Calculated properties

| formula | symmetry | case | experimental value | method | remark | result |
|---|---|---|---|---|---|---|
| NiH | Fm-3m | (110) surface, 11.7 Å film | - | r²SCAN | - | specific surface energy 1.77 J/m² |
| Mo3Ge2Si4(0 0 1) surface | #12 | thickness t = 6.2 Å | - | GGA-PBE | - | E_vac − EF 4.52 eV |
| Sn4Se5S3 | #8 | 2D sheet, 1 layer thick | - | PBE+D3(BJ) | - | avg. NN distance rNN 2.646 Å; height difference Δz between the highest and lowest atoms 3.248 Å; lattice constant a 7.537 Å; cell parameter along the b axis 13.04 Å |
| Ga3Sc2AlP3N3 | #8 | - | - | GGA-PBEsol | - | ρ_calc 4.011 g/cm³; avg. NN distance rNN 2.059 Å; lattice constant a 6.474 Å; cell parameter along the b axis 10.68 Å; lattice parameter c 5.523 Å; ∠(a, c) of the conventional cell 92.41 deg |
| Cd3ZnTeSe3 | #160 | - | - | RPBE | doubtful: it includes the strain energy of another functional's geometry | E_form -0.59 eV/atom |
| Al5GaSb2As4 | #156 | - | - | PET-OMAD-S (machine-learned potential) | - | cell volume per atom 24.9 Å^3/atom |
| SiGe11 | P3m1 | Sb substituting for Si, 1 in 4 | - | GGA-PBE | - | calculated energy gap between occupied and unoccupied states 0.000 eV |
| Ta2O5(0 1 0) surface | #65 | thickness t = 6.6 Å | - | GGA-PBE | - | specific surface energy 0.62 J/m² |
| Mn2FeGe(1 0 0) surface | #40 | thickness t = 6.2 Å | - | PET-OMat-S (machine-learned potential) | - | specific surface energy 1.64 J/m² |
| β-Si3N4 | P63/m | (0001) surface, 4.4 Å film | Si3N4 (amorphous): electron affinity 2 eV | PBE0@PBE | - | EA 3.79 eV |
| Ga5As4Sb | #8 | neutral native gallium interstitial, 30 atoms/cell | - | DFT-LDA | - | maximum change in position of a host atom 0.149 Å |
| orthorhombic Cu2GeSe3(1 0 0) surface | #44 | thickness t = 6.1 Å | - | GGA-PBE | - | specific surface energy 0.29 J/m² |
| 2H-TaS2 | - | - | - | PBE+D3(BJ) | - | DOS within ~0.2 eV of EF 0.745 states/eV per atom |
| α-TeO2(0 0 1) surface | - | thickness t = 9.3 Å | - | GGA-PBEsol | - | EA 2.90 eV |
| Ag3Al4(1 0 0) surface | #12 | thickness t = 5.7 Å | - | GGA-PBEsol | - | DOS within ~0.2 eV of EF 0.385 states/eV per atom |
| CdSnTe3 | #160 | - | - | GGA-PBE | - | lattice constant a 4.389 Å; lattice parameter c 27.76 Å; ρ_calc 6.603 g/cm³; avg. NN distance rNN 3.004 Å; shortest interatomic distance 2.916 Å |
| SnGeO4 | #164 | - | - | rVV10 | - | lattice constant a 3.105 Å; lattice parameter c 9.053 Å |
| Na3Li3Cl4I2(1 1 0) surface | #10 | thickness t = 6.9 Å | - | GGA-PBEsol | - | calculated direct band gap 4.103 eV |
| SO3 | R-3c | - | SO3 (Pna21): volume 14.49 Å³/atom (diffraction) | DFT-LDA | - | cell volume per atom 7.7 Å^3/atom |
| α-cristobalite GeO2(0 0 1) surface | #92 | thickness t = 14.4 Å | - | GGA-PBE | - | ionisation energy 8.03 eV |
| Pt3Au | Pm-3m | (111) surface, 4.6 Å film | - | GGA-PBEsol | doubtful | DOS within ~0.2 eV of EF 1.531 states/eV per atom |
| MgCdHg3S5(1 0 0) surface | #44 | thickness t = 8.3 Å | - | PBE+D3 | - | calculated direct band gap 1.165 eV |
| Ga2AlAs3 | Imm2 | Ge substituting for As (next to 2 Al and 2 Ga), 1 in 15 | - | GGA-PBE | doubtful | substitutional energy 1.50 eV |
| Ga5PAs4(11-20) surface | #160 | thickness t = 8.1 Å | - | r²SCAN | - | ionisation energy 5.29 eV |
| Pt6GaBi | #123 | mercury-for-gallium substitution, 1-in-4 replacement | - | revTPSS | doubtful: it includes the strain energy of another functional's geometry | substitutional energy 1.60 eV |
| BaTl2 | P63/mmc | (10-10) surface, 4.5 Å film | - | DFT-LDA | doubtful: it includes the strain energy of another functional's geometry | specific surface energy 0.85 J/m² |
| LiPdGaCl6 | P-31c | - | - | vdW-DF | - | DOS within ~0.4 eV of EF 0.493 states/eV per atom |
| Ti2TaVGe4Si4 | C222 | - | - | GGA-PBEsol | - | DOS within ~0.4 eV of EF 0.344 states/eV per atom; enthalpy of mixing ΔH_mix from the F222 end members TiTaGe2Si2 and TiVGe2Si2 1.424 meV/atom |
| MoO3-II | P21/m | sheet, 2 layers | - | rev-vdW-DF2 | - | energy of cleavage 0.28 J/m² |
| ZrTe2 | - | sheet | - | GGA-PBEsol | - | lattice constant a 3.916 Å; avg. NN distance rNN 2.881 Å; height difference Δz between the highest and lowest atoms 3.571 Å; average distance between Te and its 3 nearest neighbours 2.881 Å |
| GeSb2Te4 | #160 | 2D sheet, 1 layer thick | - | PET-OMAD-S (machine-learned potential) | doubtful: it includes the strain energy of another functional's geometry | E_form -0.08 eV/atom |
| NbWSi4 | - | (100) film, about 8 Å thick ({001} on the underlying tetragonal axes) | - | DFT-LDA | - | DOS within ~0.2 eV of EF 0.579 states/eV per atom |